DFT results

crystal	symmetry	case	theory	remark	heat of formation [eV per atom]	experimental value
Sr2HfZrO6	Pmma, no. 51	-	PBE	-	-3.4	-
CuScHfTiO6	R3, no. 146	-	PBE	-	-2.8	-
Pd6Ge2Si	P-6, no. 174	-	PET-OMat-S (machine-learned potential)	-	-0.6	-
AlGa2P2As	I-4m2, no. 119	-	PBEsol	-	-0.4	-
AgCuO4	Amm2, no. 38	-	PBEsol	-	0.2	-
PbMgS2	R-3m	-	PBEsol	-	-1.0	-
Hf3VN4	Imm2, no. 44	-	r2SCAN	-	-1.7	-
Sc2AlN3	C2/m, no. 12	-	PET-OMAD-S (machine-learned potential)	-	-1.8	-
Co3In2	R-3m, no. 166	-	PBEsol	doubtful: it includes the strain energy of another functional's geometry	0.1	-
Fe3Co10Mn	P3m1, no. 156	-	r2SCAN	doubtful: it includes the strain energy of another functional's geometry	0.1	-
B2NAs	R3m, no. 160	-	PBE	-	0.0	-
beta-SnF2	-	-	rev-vdW-DF2	-	-2.4	SnF2 (C2/c): formation enthalpy = -672.1 kJ/mol (at 298 K, by solution calorimetry)
ZnS	P3m1, no. 156	-	PBEsol	-	-0.8	ZnS (cubic, F-43m): formation enthalpy = -205.2 kJ/mol (298 K)
SnWS2Se2	P2/m, no. 10	-	rev-vdW-DF2	-	-0.4	-
Mn2FeV2O8	Cmce, no. 64	-	PBE+U	-	-2.2	-
Ga2AlN3	P3m1	P3m1 order with 33% unlike pairs	PET-OMAD-S (machine-learned potential)	-	-0.9	-
GeGa4Te7	P-3m1, no. 164	-	rev-vdW-DF2	-	-0.2	-
Sc3In2N5	I4/mmm, no. 139	-	PBE	doubtful: it includes the strain energy of another functional's geometry	-1.0	-
Ga3BP4	R3m, no. 160	-	PBEsol	-	-0.2	-
beta-CuSe	-	-	r2SCAN	-	-0.2	formation enthalpy = -36.8 kJ/mol, or -0.1907 eV/atom (β, 298 K)
Pb6C5Ge	P3m1, no. 156	-	r2SCAN+rVV10	-	1.3	-
Eu2YCo	Pnma	-	PBE+U	-	0.1	-
Mn2PCl	P3m1, no. 156	-	r2SCAN	doubtful: it includes the strain energy of another functional's geometry	-0.6	-
Mn2Fe4CdGe	R-3m, no. 166	-	MACE-MPA-0 (machine-learned potential)	-	0.2	-